Within HSE06 hybrid DFT, the (10-11) surface of Mg3BiSb [P3m1] (ending in Mg over Bi, from the bulk band edges) is found to have an ionization potential (IP) of 3.7 eV.
The (100) facet of Cr<sub>2</sub>SnTeO<sub>8</sub> [Cmmm, No. 65] (outermost layer 2 O, subsurface Cr<sub>2</sub>SnTeO<sub>4</sub>, from the bulk band edges) was studied in r2SCAN+U, where its ionization potential (IP) equals 6.3 eV.
Within r2SCAN meta-GGA, the (20-1) facet of GaVO<sub>4</sub> [C2/m, No. 12] (outermost layer O, subsurface V and O, from the bulk band edges) is found to have an ionization potential (IP) of 6.8 eV.
The (001) facet of Ca<sub>4</sub>Nb<sub>2</sub>O<sub>9</sub> [P2<sub>1</sub>/c, No. 14] (outermost layer half a plane of O, subsurface CaO, from the bulk band edges) was studied in HSE06 hybrid DFT, where its ionization potential (IP) equals 7.7 eV.
The (001) facet of Ba<sub>4</sub>Zr<sub>3</sub>O<sub>10</sub> [I4/mmm, No. 139] (outermost layer O, subsurface Ba, from the bulk band edges) was studied in r2SCAN meta-GGA, where its ionization potential (IP) equals 4.1 eV.
The (20-1) facet of Cu<sub>2</sub>ZnGeTeS<sub>3</sub> [Cm, No. 8] (outermost layer Cu<sub>2</sub>TeS, subsurface Ge, from the bulk band edges) was studied in HSE06 hybrid DFT, where its ionization potential (IP) equals 5.8 eV.
The (110) facet of TlSnPS<sub>4</sub> [Pna2<sub>1</sub>, No. 33] (outermost layer Tl, subsurface S, from the bulk band edges) was studied in HSE06 hybrid DFT, where its ionization potential (IP) equals 5.3 eV.
The (0001) facet of SrZn<sub>2</sub>P<sub>2</sub> [P-3m1, No. 164] (outermost layer Zn, subsurface P, from the bulk band edges) was studied in r2SCAN meta-GGA, where its ionization potential (IP) equals 4.7 eV. In experiments on SrZn2P2 (P-3m1), the ionisation energy is 5 eV (powder, photoelectron yield spectroscopy).
The (01-11) surface of Sr3MnSn2O9 [P-3m1] (ending in Sr3O3 over MnSn2O6, from the bulk band edges) was studied in r2SCAN+U, where its ionization potential (IP) equals 4.4 eV.
Within r2SCAN meta-GGA, the (101) facet of HfTi<sub>2</sub>Ni<sub>4</sub>Sb<sub>4</sub> [I-42m, No. 121] (outermost layer half a plane of Sb, subsurface Ni, from the bulk band edges) is found to have an ionization potential (IP) of 4.8 eV.
The (01-1) facet of BaMnP<sub>2</sub>O<sub>7</sub> [P-1, No. 2] (outermost layer O, subsurface O and Ba, from the bulk band edges) was studied in r2SCAN+U, where its ionization potential (IP) equals 5.3 eV.
The (010) surface of CsCeF5 [P21/c] (ending in 2 Cs over 4 F, from the bulk band edges) was studied in r2SCAN meta-GGA, where its ionization potential (IP) equals 6.9 eV.
The (11-1) surface of BiRuO4 [C2/c] (ending in O over half a plane of Bi and O, from the bulk band edges) was studied in HSE06 hybrid DFT, where its ionization potential (IP) equals 5.7 eV.
Within HSE06 hybrid DFT, the (0001) facet of rhombohedral Bi<sub>2</sub>Se<sub>3</sub> [R-3m, No. 166] (outermost layer Se, subsurface Bi, from the bulk band edges) is found to have an ionization potential (IP) of 5.9 eV.
Within r2SCAN meta-GGA, the (010) facet of Ag<sub>2</sub>SnGeS<sub>4</sub> [Pmn2<sub>1</sub>, No. 31] (outermost layer 2 S, subsurface 2 Ag, from the bulk band edges) is found to have an ionization potential (IP) of 5.7 eV.
The (010) facet of C<sub>24</sub>H<sub>24</sub>Cl<sub>6</sub>Cu<sub>2</sub>N<sub>4</sub>O<sub>8</sub> [P-1, No. 2] (outermost layer H (out of CH<sub>2</sub>), subsurface H (out of CH), C (out of CH<sub>2</sub>), H (out of CH), Cl (out of HCl), CO (out of C<sub>3</sub>OH), half a plane of H, Cl (out of N<sub>2</sub>Cl) and C, from the bulk band edges) was studied in HSE06 hybrid DFT, where its ionization potential (IP) equals 7.1 eV.
The (001) facet of In<sub>4</sub>As<sub>3</sub>P [Pmm2, No. 25] (outermost layer In, subsurface AsP, from the bulk band edges) was studied in HSE06 hybrid DFT, where its ionization potential (IP) equals 4.6 eV.
Within r2SCAN+rVV10, the (100) facet of Rb<sub>2</sub>CuBr<sub>3</sub> [Pnma, No. 62] (outermost layer Rb, subsurface Br and Br, from the bulk band edges) is found to have an ionization potential (IP) of 3.6 eV.
The (100) facet of C<sub>4</sub>H<sub>7</sub>N<sub>8</sub>NaO<sub>3</sub> [P-1, No. 2] (outermost layer H, subsurface HON, from the bulk band edges) was studied in HSE06 hybrid DFT, where its ionization potential (IP) equals 7.0 eV.
Within r2SCAN meta-GGA, the (010) facet of fersmite (CaNb<sub>2</sub>O<sub>6</sub>) (outermost layer 2 O, subsurface 2 O and 2 O, from the bulk band edges) is found to have an ionization potential (IP) of 7.9 eV.
The (101) surface of IO2F [P212121] (ending in F over O, from the bulk band edges) was studied in HSE06 hybrid DFT, where its ionization potential (IP) equals 8.3 eV.
The (101) facet of orthorhombic CsPbBr<sub>3</sub> (outermost layer Br, subsurface Cs, from the bulk band edges) was studied in r2SCAN+rVV10, where its ionization potential (IP) equals 6.2 eV. Experimentally, CsPbBr3 (orthorhombic perovskite, Pnma) has an ionisation energy of 6.53 eV (film, UPS with fitted band onset).
Within r2SCAN meta-GGA, the (01-1) facet of CuAuF<sub>5</sub> [P-1, No. 2] (outermost layer F, subsurface F and CuAuF, from the bulk band edges) is found to have an ionization potential (IP) of 7.8 eV.
The (10-2) surface of Na2Zn2O3 [P21/c] (ending in Na over Zn, from the bulk band edges) was studied in HSE06 hybrid DFT, where its ionization potential (IP) equals 4.5 eV.
The (10-11) facet of 14H-SiC (outermost layer SiC (out of Si<sub>3</sub>C<sub>3</sub>), subsurface Si, C (out of SiC), Si (out of SiC), C, Si<sub>2</sub>C<sub>2</sub> (out of Si<sub>3</sub>C<sub>3</sub>), Si, SiC, C, Si, C, SiC<sub>2</sub> (out of Si<sub>2</sub>C<sub>2</sub>) and Si<sub>3</sub>C<sub>3</sub>, from the bulk band edges) was studied in HSE06 hybrid DFT, where its ionization potential (IP) equals 6.0 eV. When SiC (phase not stated) is measured, the ionisation energy is 6.46 eV (p-type; sum of electron affinity and band gap).
The (01-12) facet of Sr<sub>3</sub>ZnPtO<sub>6</sub> [R-3c, No. 167] (outermost layer O, subsurface SrZn, from the bulk band edges) was studied in HSE06 hybrid DFT, where its ionization potential (IP) equals 5.7 eV.
Within r2SCAN+rVV10, the (100) facet of Cd<sub>4</sub>TeSe<sub>3</sub> [Pmm2, No. 25] (outermost layer Cd<sub>2</sub>Se<sub>2</sub>, subsurface Cd<sub>2</sub>TeSe, from the bulk band edges) is found to have an ionization potential (IP) of 5.7 eV.
The (0001) surface of Cu3PO4 [P-3m1] (ending in 3 O over 3 Cu, from the bulk band edges) was studied in r2SCAN meta-GGA, where its ionization potential (IP) equals 4.9 eV.
The (10-11) surface of CaCl2·6H2O [P321] (ending in H over H, O and H, from the bulk band edges) was studied in HSE06 hybrid DFT, where its ionization potential (IP) equals 7.6 eV.
The (010) facet of Ca<sub>2</sub>Mg<sub>2</sub>As<sub>3</sub> [C2/m, No. 12] (outermost layer Ca<sub>2</sub>Mg<sub>2</sub>As<sub>3</sub>, subsurface Ca<sub>2</sub>Mg<sub>2</sub>As<sub>3</sub>, from the bulk band edges) was studied in HSE06 hybrid DFT, where its ionization potential (IP) equals 4.2 eV.
Within r2SCAN meta-GGA, the (001) surface of Zn2Fe2OTe3 [P-4m2] (ending in half a plane of Te over Zn, from the bulk band edges) is found to have an ionization potential (IP) of 4.6 eV.
Within HSE06 hybrid DFT, the (010) facet of SrVO<sub>2</sub>(PO<sub>4</sub>) [P2<sub>1</sub>/c, No. 14] (outermost layer O, subsurface Sr, O and O, from the bulk band edges) is found to have an ionization potential (IP) of 7.8 eV.